First-principles data

| crystal | space group | theory | remark | formation energy [eV/atom] | measured |
|---|---|---|---|---|---|
| Na2PtF6 | Fm-3m | r2SCAN | - | -2.19 | - |
| TaNbPd4 | Pmmm | r2SCAN | - | -0.45 | - |
| AuBaSnZn2 | I4mm | PET-MAD-S 1.6 (machine-learned potential) | - | -0.50 | - |
| BaAgAuF6 | C2 | HSE06 | - | -2.06 | - |
| GeSi9Sn2 | P3m1 | PET-MAD-S 1.6 (machine-learned potential) | - | 0.11 | - |
| CaCu2P | I-4m2 | TM | - | -0.34 | - |
| Na3BiS4 | I-43m | PET-MAD-S 1.6+D3(BJ) (machine-learned potential) | - | -0.89 | - |
| BeTe2Zn | Pmn21 | SevenNet-l3i5+D3(BJ) (machine-learned potential) | - | -0.34 | - |
| AlAsGa2S3 | Cm | PBEsol | - | -0.67 | - |
| AuHRb2 | R-3m | PET-MAD-S 1.6 (machine-learned potential) | - | -0.20 | - |
| Ag2LiPd3Sc6 | Immm | r²SCAN+D3(BJ)-ATM | - | -0.55 | - |
| Hf2N4TiZr | P3m1 | PBEsol | - | -1.82 | - |
| Ti3VAl2N2 | P3m1 | r2SCAN | - | -1.19 | - |
| LuSc2F9 | R-3 | r2SCAN | - | -4.22 | - |
| Ba2Zn3CdO6 | C2 | LDA | doubtful: it includes the strain energy of another functional's geometry | -1.99 | - |
| ordered Mg0.2Cd0.8Te | I-4m2 | r2SCAN | - | -0.66 | - |
| AlPt | P4/nmm | PET-OMat-S (machine-learned potential) | - | -0.97 | AlPt (P213): formation enthalpy -199.9 kJ/mol (quoted from the de Boer and Pretorius compilations) |
| NiRhY | Imma | vdW-DF-cx | - | -0.64 | - |
| BaAuP | P63/mmc | LDA | - | -0.95 | - |
| BCu3La | Pm-3m | BLYP | - | -0.03 | - |
| AuPd2Zn | I4/mmm | PET-OMAD-S (machine-learned potential) | - | -0.35 | - |
| NbPd3Zn2 | P4/mmm | MACE-MPA-0 (machine-learned potential) | - | -0.49 | - |
| Si4Ti3 | I4/mmm | r²SCAN+rVV10+SOC | - | -0.36 | - |
| ordered Mg0.25Zn0.75O | P-4m2 | PBEsol | - | -1.79 | - |
| CaCuMgSi2 | I-4m2 | PBEsol | - | -0.36 | - |
| HfTiZr2S6Se2 | Cm | MACE-MPA-0+D3(BJ) (machine-learned potential) | - | -1.51 | - |
| Ti4SiC2Sb | P-6m2 | HSE06 | doubtful: it includes the strain energy of another functional's geometry | -0.83 | - |
| Ag2Au3Cd3 | C2/m | MS-PBEl | doubtful: it includes the strain energy of another functional's geometry | -0.14 | - |
| In2Se4Sn | C2/m | PET-OMAD-S (machine-learned potential) | - | -0.47 | - |
| BaO3Pd | C2/m | LDA | doubtful: it includes the strain energy of another functional's geometry | -1.84 | - |
| ordered Zr0.5Ti0.5Ir3 | P4/mmm | r2SCAN | - | -0.78 | - |
| Al3MgSr | I-4m2 | HSE06 | doubtful: it includes the strain energy of another functional's geometry | -0.22 | - |